Computed values

| Formula | Space group | Case | Method | Remark | Computed electronic band gap [eV] | observed |
|---|---|---|---|---|---|---|
| PdAgCuS4 | Imma | at 6 GPa | PBEsol+DMFT | - | 0.00 | - |
| Zn2V3MnO8 | R-3m | +0.75% biaxial strain in the (0001) plane | PBEsol+DMFT | - | 0.00 | - |
| Mg2HgCdSe4 | P3m1 | - | PBE0 | - | 2.16 | - |
| LuCl3 | Pmmn | - | DSH | - | 6.97 | - |
| 4H-SiC | - | +2.4% shear strain between [1-100] and [0001] | GLLB-SC | - | 3.50 | unstrained SiC (4H, P63mc): band gap 3.2 eV (300 K) |
| ZrNi2Al5 | I4/mmm | - | PBEsol+DMFT | - | 0.00 | - |
| Mg3Hg2S4Te | Imm2 | - | r²SCAN | - | 0.73 | - |
| RuIrO4 | Cmmm | - | PBEsol+DMFT | - | 0.00 | - |
| Ba2Sr2PbGeS8 | Pm | - | HSE | - | 2.46 | - |
| In2Ge2S7 | Fd-3m | at 8 GPa | r2SCANh | doubtful: the run may have ended in a false, metastable or unconverged electronic or spin state | 0.22 | - |
| Cd5HgO6 | C2/m | +0.8% biaxial strain in the (001) plane | GGA-PBEsol | - | 0.00 | - |
| Lu2ScInN | P4/mmm | - | r²SCAN | - | 0.00 | - |
| Ti4Ni | I4/m | - | DFT-LDA | - | 0.00 | - |
| Sc4S4TeSe | C2/m | - | HSE06+D3 | - | 2.11 | - |
| BaYMn4P4 | P4/mmm | at 4.5 GPa | PBEsol+DMFT | - | 0.00 | - |
| Ti5ZnTl2 | I4/mmm | - | HSE | - | 0.00 | - |
| rock-salt YSe | - | +0.8% uniaxial strain along [001] | SOGGA | - | 0.00 | unstrained YSe (Fm-3m): band gap 0 eV (a metal, no gap) |
| Hf5S6Te4 | P3m1 | +2.25% biaxial strain in the (0001) plane | mBEEF | - | 0.18 | - |
| Cs2RbLaF6 | Fm-3m | - | HSE | - | 7.63 | - |
| Sc3Ag3Te2Se4 | C2/m | +2.25% shear strain between [001] and [010] | HSE | - | 1.26 | - |
| RuIr | P-3m1 | -2% biaxial strain in the (0001) plane | vdW-DF | - | 0.00 | - |
| Mg4Sc6HfZr | I4/mmm | -1% biaxial strain in the (001) plane | rev-vdW-DF2 | - | 0.00 | - |
| In5C3N | P63mc | +1.5% biaxial strain in the (10-10) plane, other dimensions held | r²SCAN | - | 0.00 | - |
| VSe | P63/mmc | +1.6% uniaxial strain along [1-100] | HSE | not the ground state; doubtful | 1.13 | - |
| NbW3Ni4Ge4 | Pm | -0.75% biaxial strain in the (001) plane | HSE03+SOC | - | 0.00 | - |
| Co3Si | P63/mmc | +1.5% uniaxial strain along [1-100] | r²SCAN | - | 0.00 | unstrained Co3Si (phase not stated): band gap 0 eV (metallic, no gap) |
| chalcopyrite AgGaTe2 | - | - | MN15 | - | 2.22 | band gap 1.32 eV |
| RbFeO6I | P312 | at 20 GPa | GGA-PBEsol | doubtful: it relaxed to a cell whose proportions differ from the given one's by over 8% | 0.31 | - |
| SrPbCl6 | R-3 | - | DD-PBE0 | - | 3.68 | - |
| CsKGa2Pb2 | P4mm | - | HSE | - | 0.00 | - |
| Zr2W3TiC6 | P4mm | on the lattice of Ta2W3TiC6 | BLYP | - | 0.00 | - |
| BaCaRh4In2 | P2/m | +2.4% biaxial strain in the (001) plane | GGA-PBEsol | - | 0.00 | - |